At the r2SCAN+D3(BJ) level, orthorhombic BaO4Br2 [Ccce] shows an average volume per atom of 18.7 Å3/atom.
According to N12, SrMg2H6 [P4/mmm] (at 4 GPa) has an average volume per atom of 11.3 Å3/atom.
At the LDA level, wurtzite boron phosphide (-0.8% uniaxial strain along [0001]) shows an average volume per atom of 11.2 Å3/atom. In experiments on unstrained BP (F-43m), the volume is 11.68 Å³/atom (diffraction).
According to GGA-PBEsol, NbO-type tungsten mononitride (-1% biaxial strain in the (001) plane) has an average volume per atom of 11.2 Å3/atom. As measured, unstrained WN (P-6m2) has a volume of 10.23 Å³/atom (diffraction).
At the PET-MAD-S 1.6 (machine-learned potential) level, CaAgCuSi2 [I-4m2] (at 1.5 GPa) shows an average volume per atom of 17.3 Å3/atom.
According to bond-order (force field), rhombohedral CdZnTe2 [R3m] has an average volume per atom of 30.7 Å3/atom.
According to LDA, Cs2LiAg3F6 [C2] has an average volume per atom of 15.8 Å3/atom.
At the r²SCAN level, tetragonal FrScO2 [I-42d] shows an average volume per atom of 21.5 Å3/atom.
At the r²SCAN level, rhombohedral Sn2Cd3SSe4 [R3m] shows an average volume per atom of 24.1 Å3/atom.
According to r2SCAN+D3(BJ), monoclinic magnesium metagermanate (MgGeO3) [P21/m] has an average volume per atom of 11.9 Å3/atom. Experimentally, MgGeO3 (C2/c) has a volume of 10.88 Å³/atom (293 K, diffraction).
At the GGA-PBEsol level, orthorhombic MgTa2S6 [Imm2] shows an average volume per atom of 21.2 Å3/atom.
At the r²SCAN level, RbCeS2 [R-3m] (-1.2% uniaxial strain along [1-100]) shows an average volume per atom of 30.0 Å3/atom. In experiments on unstrained RbCeS2 (R-3m), the volume is 29.77 Å³/atom (293 K, diffraction).